Calculated properties

- alpha-GeTe in No. 160, sheared by +5.4% between the [11-20] and [1-100] axes: PBEsol lowest ω_opt(Γ) (< 0 if imaginary) 62.22 cm-1
- Y2SeSTe in No. 44: SevenNet-l3i5 (machine-learned potential) maximum zone-centre phonon frequency ω_max of the modelled cell 235.0 cm-1, energy of mixing ΔE_mix (reference states: Y2Se2Te and Y2S2Te, both in space group Immm) 12.11 meV/atom
- Fe7Co in Im-3m: SevenNet-0 (machine-learned potential) formation energy per atom -0.1 eV per atom
- MgCd2S2Te in P3m1, +3% biaxial strain in the (0001) plane: HSE06 lattice strain Δd/d_0 of the (0001) planes -2.235 %
- Cd4BiTeSBr in No. 119: r²SCAN+SOC density of states N(E) averaged over approximately E_F ± 0.2 eV 0.271 states/eV per atom
- B19 WIr in Pmma, +0.75% biaxial strain in the (100) plane: MS1 atomic volume 15 A^3/atom; vs measured: unstrained WIr (Pmma): volume = 14.78 Å³/atom (diffraction)
- Lu2ZrIn in No. 123: HSE06 (remark: without LO-TO splitting) highest Γ-point phonon frequency 147 cm-1
- Pt2Si in No. 139, under biaxial strain of -1.2% in the (100) plane: BLYP atomic volume 17 A^3/atom; vs measured: unstrained Pt2Si (I4/mmm): volume = 15.49 Å³/atom (diffraction)
- ordered TaMoGe0.5Si0.5 in No. 99: r2SCAN mass per unit volume 11.40 g/cm^3, mean NN distance 2.613 angstrom, a-axis lattice constant 3.693 angstrom, lattice parameter c 6.993 angstrom, Mo-site bond length averaged over the 8 nearest neighbours 2.640 angstrom
- ZrGeO4 in No. 65: PBEsol on HSE06 bands + SOC one-third of the trace of the electron mobility tensor at room temperature 197.5 cm²/Vs
- S in No. 154, sheared by +2.4% between the [1-100] and [11-20] axes: r²SCAN+D3(BJ) E_strain 0.275 meV/atom, shear stress σ_s 0.158 GPa
- hexagonal FeGe in No. 191, under biaxial strain of +3% in the (10-10) plane: HSE06 calculated bandgap energy 0.0 eV; vs measured: unstrained FeGe (hexagonal kagome (CoSn type), P6/mmm): band gap = 0 eV (metallic, no gap)
- HfTeHBr in R3m: DD-RSH-CAM+SOC calculated minimum direct band gap 2.483 eV
- YInSc2Al2N6 in Cm, +3% shear strain between [001] and [010]: HSE06 calculated bandgap energy 2.2 eV
- ZrGaAl2 in No. 139, pressure: 15 GPa: SCAN density of states N(E) averaged over approximately E_F ± 0.2 eV 0.282 states/eV per atom, average band velocity magnitude at E_F 7.124 10⁵ m/s
- ordered Hf0.5Zr0.25Ti0.25O2 in No. 35, under biaxial strain of +1.2% in the (001) plane: HSE06 calculated minimum direct band gap 4.307 eV, E_strain 4.004 meV/atom, average in-plane stress (tensile positive) 4.364 GPa
- RuPd3 in Pm-3m: r2SCAN mass per unit volume 12.02 g/cm^3, mean NN distance 2.738 angstrom, a-axis lattice constant 3.872 angstrom, Pd-site bond length averaged over the 12 nearest neighbours 2.738 angstrom
- ordered SiSbTe0.5Se2.5 in No. 1: rVV10 formation energy per atom -0.3 eV per atom
- In2AlGaN3Sb in No. 6: PET-OMat-S (machine-learned potential) isotropic aggregate V_S 2.587 km/s, Debye temperature Θ_D from the average sound velocity 332.6 K
- Ga7AlS8 in P3m1, -0.5% uniaxial strain along [11-20]: r²SCAN+D3(BJ) atomic volume 21 A^3/atom
- ordered In0.2Ga0.6Al0.2Sb in No. 160, under biaxial strain of +1% in the (0001) plane: GAM atomic volume 33 A^3/atom
- CsNaSeF6 in P312, +2% biaxial strain in the (0001) plane, other dimensions held: PBEsol static relative permittivity 9
- Rh5Ru in P4/mmm: rSCAN calculated bandgap energy 0.0 eV
- NaCdAs in No. 216: r2SCAN a-axis lattice constant 6.544 angstrom, mass per unit volume 4.985 g/cm^3, mean NN distance 2.834 angstrom
- HfTi2Mg in P4/mmm: PBEsol bulk modulus B_0 93 GPa
- TiS3 in Cmcm, +0.75% biaxial strain in the (010) plane: LDA (remark: without LO-TO splitting) highest Γ-point phonon frequency 546 cm-1; vs measured: unstrained TiS3 (P21/m): highest zone-centre phonon = 559 cm⁻¹ (298 K, Ag mode, Raman)
- Ca4N2HI in No. 166: PBE0+SOC atomic volume 19 A^3/atom
- Fe5Si in No. 65: PET-OMat-S (machine-learned potential) bulk modulus B_0 147 GPa
- ScZr3O in No. 221: r²SCAN+rVV10 atomic volume 19 A^3/atom
- FeGa2Te4 in P-42m, -1.2% uniaxial strain along [001]: TM (remark: not the ground state) density of states N(E) averaged over approximately E_F ± 0.2 eV 0.124 states/eV per atom, spin polarisation in the vicinity of the Fermi level 13.73 %, largest single-site spin moment (m_max) 3.200 μ_B
- ordered Hf0.5Zr0.5O2 in No. 119, under biaxial strain of -0.75% in the (001) plane: GLLB-SC calculated minimum direct band gap 7.521 eV
- RuPd5GeSi2 in No. 38: HSE06 formation energy per atom -0.7 eV per atom